First-principles data

[r2SCAN meta-GGA] Be2Ge2PBiAs2 in C2: reciprocal of the direction-averaged inverse hole effective mass = 0.151 m_0, highest zone-center phonon frequency of the computed cell = 569.8 cm-1, mixing energy relative to Be2Ge2PAs3 and Be2Ge2PBi3 in the C2 structure = 24.59 meV atom⁻¹
[r2SCAN meta-GGA] HfRuC in P-62m: atomic volume = 12.4 Å³/atom
[DFT (PBEsol)] ordered GaP0.5As0.5 in No. 8 (remark: doubtful): ε(0) = 13.5
[PET-OMAD-S (machine-learned potential)] Be1 Hg1 Mg1 S3 in No. 44 (remark: without LO-TO splitting): highest optical phonon frequency at Γ = 530 cm-1
[r2SCAN meta-GGA] As1 B1 In1 N1 in No. 160, [1-100], [0001] shear strain component = +4.5%: mean NN distance = 1.835 Å, minimum first-shell distance around In = 2.168 Å, longest In–X distance (X = first-shell neighbor) = 2.180 Å
[r2SCAN meta-GGA] Gd3RhZn2 in P4/mmm: aggregate shear-wave velocity VS = 1.792 km/s, elastic Debye temperature θD = 213.1 K
[DFT (PBEsol)] N4 V1 Zr3 in No. 25, lattice parameters set to Zr3TiN4 values: intrinsic resistivity at 300 K = 45.8 uOhm cm
[DFT-LDA] Ag1 Ba2 in No. 164: atomic volume = 45.8 Å³/atom
[r2SCAN meta-GGA] Ag1 Ir1 Sc2 in No. 225, lattice parameters set to Sc2IrCu values: near-Fermi-level density of states (DOS, window half-width ≈ 0.2 eV) = 0.501 states/eV per atom, average Fermi velocity = 5.265 10⁵ m/s
[rVV10] Mo2SeTe3 in Pm: near-Fermi-level density of states (DOS, window half-width ≈ 0.2 eV) = 0.335 states/eV per atom, Hill-averaged shear modulus GH = 19.89 GPa, modulus of elasticity (Hill average) = 51.24 GPa, Poisson's ratio νH in the Hill approximation = 0.288
[OFR2] TaNb2W3 in P4/mmm: ΔHf = -0.07 eV per atom
[optB88-vdW] In1 La1 Pd2 in No. 166 (remark: without LO-TO splitting): highest optical phonon frequency at Γ = 161 cm-1
[HISS] SrIrNi in Imma: atomic volume = 17.7 Å³/atom
[DFT (PBEsol)] Al3 As2 Sb1 in No. 119: second-order elastic constant C13 = 48.95 GPa, second-order elastic constant C33 = 95.62 GPa, second-order elastic constant C44 = 44.81 GPa, Poisson's ratio νH in the Hill approximation = 0.271, empirical Vickers hardness estimate = 5.321 GPa, polycrystalline P-wave velocity = 5.343 km/s
[WC] Au1 Ca4 in No. 221: near-Fermi-level density of states (DOS, window half-width ≈ 0.2 eV) = 1.054 states/eV per atom
[DFT (PBEsol)] La1 P2 Sc1 in No. 166: atomic volume = 22.2 Å³/atom
[DFT (PBEsol)] Sr2N2F in C2/c: compression modulus = 56 GPa
[r2SCAN-L] Mg1 Rb2 Se4 Zn2 in No. 12: ΔHf = -1.14 eV per atom
[PBEsol+SOC] rhombohedral LaFeO3, ε_biax = -1.2% in the (0001) plane: near-Fermi-level density of states (DOS, window half-width ≈ 0.2 eV) = 0.643 states/eV per atom, largest local spin magnetic moment μ_spin = 2.969 μB, largest orbital moment magnitude on any atom = 0.068 μB [observed: unstrained LaFeO3 (Pnma): ordered moment 4 μB (for Fe, 290 K, neutron powder diffraction)]
[PET-OMat-S (machine-learned potential)] IrRh3 in P-6m2: atomic volume = 14.2 Å³/atom
[MS2] GaAl5SbAs5 in P3m1: atomic volume = 24.0 Å³/atom
[BEEF-vdW] Ag1 Au1 Ca2 Te6 Y2 in No. 38: reciprocal of the direction-averaged inverse hole effective mass = 0.380 m_0, mixing energy relative to CaYAgTe3 and CaYAuTe3 in the Cmcm structure = -0.345 meV atom⁻¹
[DFT (PBEsol)] As1 Cu2 Si1 Sr1 in No. 107, lattice parameters set to SrPd2SiAs values: intrinsic resistivity at 300 K = 24.6 uOhm cm
[evGW@r2SCAN] Ba1 In2 P2 in No. 194: calculated minimum direct energy gap = 0.736 eV
[HSE06 hybrid DFT] Mg1 O8 Sb4 in No. 2: lowest optical-branch frequency at the BZ center (negative for an imaginary mode) = -169.6 cm-1
[r2SCAN meta-GGA] Al4 Ga3 P6 Sb1 in No. 160: lowest optical-branch frequency at the BZ center (negative for an imaginary mode) = 38.46 cm-1, directionally averaged lattice thermal conductivity κL at room temperature = 30.38 W m⁻¹ K⁻¹, lattice thermal conductivity κ⊥ (normal to c) at room temperature = 38.33 W m⁻¹ K⁻¹, lattice thermal conductivity parallel to c (300 K) = 14.48 W m⁻¹ K⁻¹, directionally averaged lattice thermal conductivity at room temperature without isotope scattering = 31.02 W m⁻¹ K⁻¹
[DFT (PBEsol)] La2 O4 Sr1 in No. 227 (remark: doubtful): directionally averaged lattice thermal conductivity κL at room temperature = 7.560 W m⁻¹ K⁻¹, directionally averaged lattice thermal conductivity at room temperature without isotope scattering = 7.567 W m⁻¹ K⁻¹
[HSE06 hybrid DFT] La1 Pt2 Ti1 Zn1 in No. 119, ε_biax = +1.5% in the (100) plane: near-Fermi-level density of states (DOS, window half-width ≈ 0.2 eV) = 0.718 states/eV per atom, strain-induced change in total energy = 3.040 meV atom⁻¹, mean in-plane stress σ∥ (positive = tensile) = 1.549 GPa
[DFT (PBEsol)] Ag1 Rh1 Sr2 in No. 123: average Fermi velocity = 5.139 10⁵ m/s, directionally averaged bare plasma frequency = 3.502 eV, in-plane Drude plasma frequency = 3.409 eV, Drude plasma frequency for light polarized along c = 3.682 eV, bulk resistivity × MFP, directional mean = 26.23 10⁻¹⁶ Ω m², resistivity–mean free path product in the basal plane = 25.50 10⁻¹⁶ Ω m²
[r2SCAN meta-GGA] ordered Sr0.25Ca0.75AuAs in No. 12: average distance from Sr to its 12 nearest neighbors = 3.306 Å, average distance from Ca to its 12 nearest neighbors = 3.251 Å
[DFT-LDA] CsHgInBr6 in P312: ΔHf = -1.26 eV per atom
[r2SCAN meta-GGA] Ba1 O6 Sn1 Zr2 in No. 44: lowest optical-branch frequency at the BZ center (negative for an imaginary mode) = -59.59 cm-1, average electronic part of the relative permittivity = 4.965, orientationally averaged refractive index in the long-wavelength limit = 2.228